Compound & Space group & Method & Volume per atom [A^3/atom] & measured \\
\hline
Ba$_3$O$_9$Y$_4$ & R3, rhombohedral & GGA-PBEsol & 17 & - \\
CLiSi & P6$_3$/mmc, hexagonal & HSE06 hybrid DFT & 12 & - \\
ZrAlGe2 & P4/mmm & r2SCAN meta-GGA & 18 & - \\
NbW$_3$ & R-3m, rhombohedral & r2SCAN meta-GGA & 16 & - \\
CuO & P2/m & r2SCAN+U & 10 & CuO (C2/c): volume = 9.85 Å³/atom (diffraction) \\
InMgRh & P4$_2$/mmc, tetragonal & r2SCAN meta-GGA & 20 & - \\
PtGa & P6/mmm & r2SCAN meta-GGA & 18 & - \\
Hf$_2$Si$_3$ & Pmmn, orthorhombic & r2SCAN+rVV10 & 16 & - \\
ordered Cd$_{0.15}$Zn$_{0.85}$O & P-4, tetragonal & HSE06 hybrid DFT & 12 & - \\
BBeTa & I4$_1$md, tetragonal & r2SCAN meta-GGA & 10 & - \\
F$_4$OTa$_2$ & Im-3m, cubic & r2SCAN meta-GGA & 12 & - \\
ordered Ba$_{0.5}$Sr$_{0.5}$TiO$_3$ & P4/mmm, tetragonal & r2SCAN meta-GGA & 12 & - \\